Compound  Symmetry  System  Functional  Remark  Result  experiment
trigonal HfZrS2Te2  P-3m1, No. 164  +0.5% biaxial strain parallel to (0001)  r2SCAN-L  -  average DOS within approximately ±0.2 eV of the Fermi level 0.285 states/eV per atom  -
tetragonal CaYRu2Si2  P4mm, No. 99  -  BEEF-vdW  -  volume per atom 19.7 Å3/atom  -
hexagonal TiPtGe  P-6m2, No. 187  -  DFT-HSE06  -  bulk modulus 189 GPa  -
YScO2S  P4mm  -  LMBJ  doubtful  orientationally averaged effective hole mass (harmonic average) 1.159 m_e  -
monoclinic ZrPt2Ge3  Pm, No. 6  -  DFT (LDA)  -  average DOS within approximately ±0.2 eV of the Fermi level 0.576 states/eV per atom  -
monoclinic CaSbO2Cl  P2_1/m, No. 11  -  DFT-r2SCAN  -  conduction-band effective mass 0.87 m_e  -
zinc-blende HgTe  -  +2% [111] uniaxial strain  PET-OMat-S (machine-learned potential)  -  volume per atom 37.5 Å3/atom  unstrained HgTe (F-43m): volume 33.85 Å³/atom (diffraction)
tetragonal LaYNb4Ru6  I4/mmm, No. 139  -  MACE-MPA-0 (machine-learned potential)  -  ΔHf -0.25 eV per atom  -
triclinic GaB4AsP3Sb  P1, No. 1  -  DFT-r2SCAN  -  orientationally averaged electronic relative permittivity εr,∞ 10.32; polarization-averaged long-wavelength refractive index 3.213  -
tetragonal Cu2CrS4  P-42m, No. 111  -2% biaxial strain parallel to (001)  SCAN0  -  calculated min. direct gap 2.065 eV  -
orthorhombic Au2GeSiS4  Fmm2, No. 42  -  DFT-r2SCAN  -  D_calc 6.164 g/cm3; mean NN distance 2.255 Å; a 7.068 Å; unit-cell edge length b 8.701 Å; ⟨dNN⟩ (Au site, 4-fold coordination) 2.547 Å  -
chalcopyrite MgSiN2  I-42d, No. 122  ε_biax = +3% in the (001) plane, all other strains zero  DFT-HSE06  -  calculated E_gap 4.74 eV  unstrained MgSiN2 (Pna21): band gap 5.6 eV (X-ray emission and absorption)
orthorhombic HfTiPd2W2  Imm2, No. 44  ε = +2.25% along [010], all other strain components zero  PET-OMat-S (machine-learned potential)  without LO-TO splitting  highest phonon wavenumber at q = 0 (without LO–TO splitting) 264 cm^-1  -
orthorhombic Ir2CdAl  Cmmm, No. 65  -  DFT-HSE06  -  average DOS within approximately ±0.4 eV of the Fermi level 0.234 states/eV per atom  -
tetragonal AlSb2O4Br  P4/mmm, No. 123  -  r2SCAN+D4  -  volume per atom 14.3 Å3/atom  -
tetragonal BaZnSi2N4  I-4, No. 82  -  GLLB-SC  -  conduction-band effective mass 0.32 m_e  -
kesterite-type Cu2ZnSnSe4  -  +1% biaxial strain parallel to (100)  DFT-PBEsol  -  lowest ω_opt(Γ) (< 0 if imaginary) 60.01 cm^-1  -
orthorhombic MoW3  Immm, No. 71  +2% biaxial strain parallel to (010)  HSEsol  -  calculated E_gap 0.00 eV  -
orthorhombic CsNaLi4AsP  Pmm2, No. 25  -  DFT-r2SCAN  -  ΔHf -0.62 eV per atom  -
orthorhombic HfGa2  Cmcm, No. 63  -  DFT-PBEsol  -  calculated E_gap 0.00 eV  -
rhombohedral Y2LuAlO6  R-3, No. 148  +1% biaxial strain parallel to (10-10)  SevenNet-l3i5+D3(BJ) (machine-learned potential)  -  E(ε) − E(0) 1.972 meV/atom; avg. in-plane stress (+ = tension) 2.593 GPa  -
tetragonal TaCo2B2  I4/mmm, No. 139  -  PBEsol+DMFT  -  long-time d-shell moment in the paramagnet (maximum over sites) 0.088 μB; max. instantaneous d moment 1.422 μB; quasiparticle mass enhancement 1.210  -
rhombohedral AlNiF6  R-3, No. 148  -  LAK  -  magnetic moment per atom 0.38 Bohr magnetons per atom  -
orthorhombic FrCs3Br4  Cmmm, No. 65  -2.25% biaxial strain parallel to (010)  r2SCAN+D3(BJ)-ATM  -  volume per atom 46.8 Å3/atom  -